We ran HSE on PdIrGeSi in #65 and found that its calculated E$_{gap}$ is 0.00 eV.
We ran DD-r2SCANH on In$_{2}$SeBr$_{4}$ in #139 and found that its calculated E$_{gap}$ is 2.56 eV.
We ran HSEsol on TlPbBr$_{3}$ in #161 and found that its calculated E$_{gap}$ is 3.11 eV.
We ran LDA on TiSn$_{3}$C$_{4}$ in #156 and found that its calculated E$_{gap}$ is 0.83 eV.
We ran r²SCAN on Pb$_{2}$SSe in #12 (-1% biaxial strain in the (001) plane) and found that its calculated E$_{gap}$ is 0.50 eV. Experiment gives unstrained PbS0.5Se0.5 (alloy, Fm-3m) a band gap of 0.33 eV (300 K).
When Sb$_{2}$Se$_{5}$ in #43 is calculated with GW (G0W0 from PBEsol), the calculated E$_{gap}$ is 1.82 eV.
When B2 RhAl in Pm-3m (+2% biaxial strain in the (111) plane, other dimensions held) is calculated with HSE, the calculated E$_{gap}$ is 0.00 eV.
We ran DD-RSH-CAM on Cs4TlI4Cl in I4 (-1.6% uniaxial strain along [100]) and found that its calculated E$_{gap}$ is 6.09 eV.
We ran LDA on YBiO$_{2}$Se in #107 and found that its calculated E$_{gap}$ is 1.39 eV.
When Ba3SrNb2O9 in P-3m1 (+1% uniaxial strain along [11-20]) is calculated with evGW0@r2SCAN, the calculated E$_{gap}$ is 4.84 eV.
When Ca$_{10}$CuAg in #139 (+1.2% biaxial strain in the (110) plane) is calculated with HISS, the calculated E$_{gap}$ is 0.00 eV.
We ran HSE on Ga6P5As in Pmm2 and found that its calculated E$_{gap}$ is 2.10 eV.
When NbAu3 in P4/mmm is calculated with AM05, the calculated E$_{gap}$ is 0.00 eV.
We ran WC on NbCu in #123 and found that its calculated E$_{gap}$ is 0.00 eV.
We ran HSE06+D3(BJ) on InGa$_{2}$S$_{2}$Se in #8 and found that its calculated E$_{gap}$ is 2.11 eV.
We ran GGA-PBEsol on Ga$_{5}$AlN$_{2}$P$_{4}$ in #156 (+1.6% biaxial strain in the (11-20) plane) and found that its calculated E$_{gap}$ is 0.00 eV.